According to DFT-PBEsol, La2O2Se (space group P-3m1, trigonal) has a unit-cell edge length a of 4.046 Å and a lattice parameter c of 7.093 Å. In the lab, La2O2Se (P-3m1) shows a = 4.07, c = 7.124 Å (diffraction).

According to DFT-PBE, Al_Si in GeO4Si (space group Cc, monoclinic) (25% Al substitution) has a unit-cell edge length a of 11.78 Å, a unit cell dimension b of 8.604 Å, a lattice parameter c of 5.247 Å, an average distance from the dopant site to its 4 nearest neighbors of 1.752 Å and a lattice volume change on a per-atom basis of 4.059 %.